Calculated properties

RbZr5Te8 (C2/m) by r2SCAN+rVV10 -> calculated electronic band gap 0.0 eV
chalcopyrite ZnSiAs2 (I-42d), (110) surface by r2SCAN+rVV10 -> γ$_{surf}$ 0.9 J/m^2
α-N$_{4}$Si$_{3}$, (0001) face by r2SCAN+rVV10 -> γ$_{surf}$ 3.0 J/m^2 [measured: N4Si3 (phase not stated): mean surface energy = 1.8 J/m² (powder, clean, not oxidised)]
YVO3 (Pnma) by r2SCANh -> largest site-resolved magnetic moment 1.52 μ_B [measured: ordered moment = 1.72 μB (low-temperature perovskite phase (below 75 K), single crystal, for V, neutron diffraction magnetic refinement)]
chalcopyrite As$_{2}$GeMg by r2SCAN+rVV10 -> total magnetic moment per atom 0.0 μB per atom
Pt$_{2}$S$_{3}$ (R-3m) by rev-vdW-DF2 -> volume 18 Å^3/atom
Co$_{2}$Ge$_{2}$La (I4/mmm) by r2SCAN -> largest site-resolved magnetic moment 1.16 μ_B, magnetisation μ$_{0M}$ 0.00 T, magnitude of the spin polarisation of the Fermi-level density of states 0.00 %, magnetic energy difference ΔE = E$_{other}$ − E$_{FM}$ (lowest-energy other order) -26 meV per magnetic atom
CaO$_{7}$W$_{2}$ (Cmc2$_{1}$) by HSE06 -> calculated direct gap E$_{g}$^dir 3.54 eV